Within evGW0, chalcopyrite CdSiAs2 in I-42d is found to have a calculated band gap of 1.55 eV. Experiment gives it a band gap of 1.6 eV.